DFT results

According to DFT-r2SCAN, Sn4C3O (space group Cmmm) has a mean atomic volume of 14.0 Å^3/atom. According to DFT-r2SCAN, Pd2CuPb (space group Pmmn) has an electronic DOS in a window of about ±0.4 eV centered on the Fermi energy of 0.378 states/eV per atom. According to DFT-PBEsol, Fe3PtNi2 (space group Cmmm) (+2.4% shear strain between [001] and [100]) has a mean nearest-neighbour distance of 2.486 Å, a shortest Fe–neighbor distance in the first coordination shell of 2.456 Å and a largest Fe–ligand distance in the first coordination shell of 2.590 Å. According to WC, VPd6In (space group P4/mmm) (at 5 GPa) has an electronic DOS in a window of about ±0.2 eV centered on the Fermi energy of 0.566 states/eV per atom, a spin polarization near the Fermi level of 42.39 % and a maximum spin magnetic moment on a single atom of 0.549 Bohr magnetons. At the DFT-r2SCAN level, HfTi3Si2Ge2 (space group Pm) shows an electronic DOS in a window of about ±0.2 eV centered on the Fermi energy of 0.279 states/eV per atom. According to r2SCAN+rVV10, Cs2CoF5 (space group P4/mmm) has an electronic DOS in a window of about ±0.4 eV centered on the Fermi energy of 0.354 states/eV per atom and a maximum spin magnetic moment on a single atom of 3.142 Bohr magnetons. At the MACE-MPA-0 (machine-learned potential) level, LaRh2P (space group Cmmm) shows a GH of 52.48 GPa, a Hill Young's modulus EH of 140.2 GPa, a νH of 0.336, a longitudinal wave velocity of the polycrystalline aggregate of 5.024 km s⁻¹, a transverse wave speed cT in a polycrystalline solid of 2.496 km s⁻¹ and a ΘD (elastic) of 315.2 K. According to DFT-HSE06, Al6BAs7 (space group R3m) (on the lattice of Al6BP7) has a calculated minimum direct band gap of 1.458 eV. In experiments on NpO2 (Fm-3m), the volume is 13.37 Å³/atom (diffraction). At the rVV10+U level, fluorite neptunium dioxide shows a mean atomic volume of 14.0 Å^3/atom. Experiment gives unstrained Ni (Fm-3m) a volume of 10.94 Å³/atom (diffraction). According to OFR2, Ni (space group Fm-3m) (+0.75% uniaxial strain along [111]) has a mean atomic volume of 10.4 Å^3/atom. At the SCAN+rVV10 level, carbon dioxide (CO2) (space group Pa-3) shows a CBM effective mass of 0.70 m0. According to r2SCAN+D3(BJ)-ATM, Y2Ag2MgGa2 (space group P-1) (P-1 order) (remark: doubtful: it includes the strain energy of another functional's geometry) has a formation energy of -0.40 eV atom⁻¹. At the rMS-RPBEl level, Al6N3P2As (space group Pmm2) (at 16 GPa) shows an electronic DOS in a window of about ±0.4 eV centered on the Fermi energy of 0.103 states/eV per atom. At the DFT-PBEsol level, SrNb2O5 (space group Cmmm) shows a mean atomic volume of 12.2 Å^3/atom. According to DFT-r2SCAN, BaLaKS3 (space group Cmcm) (remark: doubtful: the cell's symmetry or starting geometry may have kept it from a lower structure) has a mean atomic volume of 53.1 Å^3/atom. At the vdW-DF2 level, CrIr3Ru2 (space group Amm2) shows an electronic DOS in a window of about ±0.2 eV centered on the Fermi energy of 0.797 states/eV per atom. Experimentally, unstrained TiO2 (I41/amd) has a volume of 11.36 Å³/atom (diffraction). According to DFT-HSE06, anatase TiO2 (space group I41/amd) (-1.5% uniaxial strain along [100]) has a mean atomic volume of 11.3 Å^3/atom. According to DFT-r2SCAN, Na3AsSe3 (space group R3c) has a hole conductivity effective mass (directional harmonic mean) of 1.265 m0. At the WC level, HgSnBi2 (space group Fm-3m) (at 1.5 GPa) (remark: doubtful) shows an electronic DOS in a window of about ±0.2 eV centered on the Fermi energy of 0.653 states/eV per atom and an average vF of 8.262 10⁵ m/s. According to DFT-PBEsol, Sr2AlTaO6 (space group P4/mmm) (started as P4/mmm (form 2)) has a formation energy of -3.09 eV atom⁻¹. According to r2SCAN+rVV10, PtTaF6 (space group C2/m) (-2.4% biaxial strain in the (100) plane) has an electronic DOS in a window of about ±0.2 eV centered on the Fermi energy of 0.488 states/eV per atom. Experimentally, TaC (Fm-3m) has a = 4.455 Å (B1 (NaCl), MC_x) and a density of 14.5 g/cm³ (NaCl type, X-ray density). According to DFT-r2SCAN, rock-salt TaC (space group Fm-3m) has a unit-cell parameter a of 4.462 Å, a density of 14.43 g/cm^3, a mean nearest-neighbour distance of 2.231 Å, a shortest Ta–neighbor distance in the first coordination shell of 2.231 Å and a largest Ta–ligand distance in the first coordination shell of 2.231 Å. At the DFT-PBEsol level, YNi2 (space group Fd-3m) shows a lowest zone-center optical phonon frequency (negative if imaginary) of 131.9 cm^-1. At the MS-PBEl level, MgAl2Se4 (space group Aem2) (remark: doubtful: it includes the strain energy of another functional's geometry) shows a formation energy of -1.01 eV atom⁻¹.